| Formula | Symmetry | System | Theory | Remark | Result | experiment |
|---|---|---|---|---|---|---|
| rhombohedral K2CdGeCl6 | R3 | - | DFT (PBEsol) | - | lowest zone-center optical phonon frequency (negative if imaginary) 27.82 1/cm; mean electronic dielectric constant ε∞ 3.936; polarization-averaged long-wavelength refractive index 1.984 | - |
| AlB2-type VB2 | - | -1.5% uniaxial strain along [0001] | hybrid DFT (HSE06) | - | volume per atom 7.5 Å^3/atom | unstrained VB2 (P6/mmm): volume = 7.82 Å³/atom (diffraction) |
| orthorhombic NbRuRhPt | Pmmm | on the lattice of MoRuRhPt | optB88-vdW | - | average DOS within approximately ±0.2 eV of the Fermi level 0.545 states/eV per atom; average Fermi velocity 5.262 10⁵ m/s | - |
| tetragonal Li2ZnF4 | I4/mmm | - | DFT (LDA) | doubtful: it includes the strain energy of another functional's geometry | E_f -2.64 eV/atom | - |
| tetragonal TiSnS4 | I-4 | - | DFT (r2SCAN) | - | volume per atom 27.0 Å^3/atom | - |
| Ra2SrBr6 | P-62m | - | DFT (r2SCAN) | - | static εr 9.9 | - |
| rhombohedral TaW2N3 | R32 | - | PET-OMat-S (machine-learned potential) | - | bulk modulus 344 GPa | - |
| trigonal Cu3Ga3S3Te2Se | P31m | - | rVV10 | - | bulk modulus 31 GPa | - |
| tetragonal LaAu2Si2 | I4/mmm | - | hybrid DFT (HSE06) | - | lowest zone-center optical phonon frequency (negative if imaginary) 61.87 1/cm | - |
| hexagonal KSrCO3F | P-6m2 | -1% biaxial strain in the (0001) plane | SevenNet-0 (machine-learned potential) | - | E_strained − E_unstrained 1.093 meV atom⁻¹; mean in-plane stress σ∥ (positive = tensile) -1.075 GPa | - |
| tetragonal AgGa2AsSe2 | I-4m2 | - | DFT (PBEsol) | - | E_f -0.36 eV/atom | - |
| rhombohedral Ag3TaSSe3 | R3m | - | DFT (r2SCAN) | - | lowest zone-center optical phonon frequency (negative if imaginary) 35.86 1/cm; mean electronic dielectric constant ε∞ 4.854; polarization-averaged long-wavelength refractive index 2.203; optical birefringence (extraordinary minus ordinary) 0.026 | - |